First-principles data

When tetragonal Cs2SI4Br2 (I4/mmm, tetragonal) is calculated with r²SCAN, the volume is 40.4 Å³/atom.
We ran PBEsol on Cd2Ni3Si (R-3m) and found that its volume is 13.3 Å³/atom.
When monoclinic PbCd4Te2Se3 (Cm, monoclinic) is calculated with PET-MAD-S 1.6+D3(BJ) (machine-learned potential), the volume is 31.8 Å³/atom.
When hexagonal NaBeAs (P-6m2, hexagonal) is calculated with r²SCAN, the volume is 19.0 Å³/atom. Experiment gives NaBeAs (P63/mmc) a volume of 18.85 Å³/atom (diffraction).
We ran PBEsol on orthorhombic SrLuAuS3 (Cmcm, orthorhombic) and found that its volume is 21.4 Å³/atom.
When cubic LiMgIrSn (F-43m, cubic) is calculated with LDA, the volume is 15.5 Å³/atom.
We ran HSE06 on monoclinic Li2SiSe2S (Cc, monoclinic) and found that its volume is 21.7 Å³/atom.
We ran PBEsol on cubic IrCuAl2 (Fm-3m, cubic) and found that its volume is 13.3 Å³/atom.
When orthorhombic BaRhO2 (Cmcm, orthorhombic) is calculated with PBEsol, the volume is 16.4 Å³/atom.
We ran r²SCAN on tetragonal YNiSiN (P4/nmm, tetragonal) and found that its volume is 13.5 Å³/atom.
We ran LDA on tetragonal LiRh2NiC (P4/mmm, tetragonal) and found that its volume is 11.5 Å³/atom.
We ran LDA on Bi2P2Te4I3Br (Cm) and found that its volume is 32.0 Å³/atom.
When monoclinic NaO3 (P21, monoclinic) is calculated with r²SCAN, the volume is 13.0 Å³/atom. Measurements on NaO3 (Imm2) find a volume of 13.33 Å³/atom (diffraction).
We ran PET-MAD-S 1.6 (machine-learned potential) on orthorhombic Rb2PtS2 (Immm, orthorhombic) and found that its volume is 26.5 Å³/atom. In experiments on Rb2PtS2 (Immm), the volume is 26.33 Å³/atom (diffraction).
When orthorhombic CuAgGa4As2S4 (C222, orthorhombic) is calculated with HISS, the volume is 20.9 Å³/atom.
When monoclinic Bi3SbS4F4 (Pm, monoclinic) is calculated with rVV10, the volume is 19.5 Å³/atom.